ScAl2N3 (P3m1) | LDA (remark: without LO-TO splitting) | highest zone-center phonon frequency: 779 cm⁻¹
Fe2CoNi (I-4m2) | revPBE | calculated band gap: 0.00 eV
CoPt2NiSi4 (Pm) | PBE | lattice constant a: 5.374 Å | lattice constant b: 3.428 Å | lattice constant c: 5.906 Å | density: 9.467 g/cm³ | mean distance to the nearest neighbour: 2.326 Å | β of the conventional cell: 90.15 °
Rb4Fe3O6 (C2/m) | r2SCAN | largest spin moment on one atom: 3.230 μB
Ta3VSe10 (Cm), (001) biaxial strain, ε = +2% | PBEsol | calculated band gap: 0.00 eV
Sr2HfRuO6 (P4/mcc) | PBE | density of states within about 0.4 eV of the Fermi level: 0.273 states/eV per atom | spin polarisation near the Fermi level: -52.02 % | largest spin moment on one atom: 1.397 μB | energy relative to the I4/m order: 13.43 meV/atom
Cr3B4 (Immm), (100) biaxial strain, ε = +1.5% | PET-MAD-S 1.6 (machine-learned potential) | volume: 8.0 Å³ per atom [measured: unstrained Cr3B4 (Immm): volume = 8.20 Å³/atom (diffraction)]
hcp lithium metal | PBEsol (remark: without LO-TO splitting) | highest zone-center phonon frequency: 321 cm⁻¹
InGaSe2 (R3m), (0001) biaxial strain, ε = -1.6% | PBE0@PBE | calculated band gap: 1.77 eV
WMo (Cmme), +3% biaxial strain in the (100) plane | CHGNet 0.3.0 (machine-learned potential) | volume: 16.4 Å³ per atom
Mg3Zn2CdTe6 (P31m) | PBEsol+U | calculated band gap: 1.33 eV
Pt4TiSi3 (Pm), (010) biaxial strain, ε = -0.8% | PBEsol | density of states within about 0.2 eV of the Fermi level: 0.369 states/eV per atom | energy relative to the unstrained cell: 0.371 meV/atom | mean in-plane stress, positive in tension: -0.466 GPa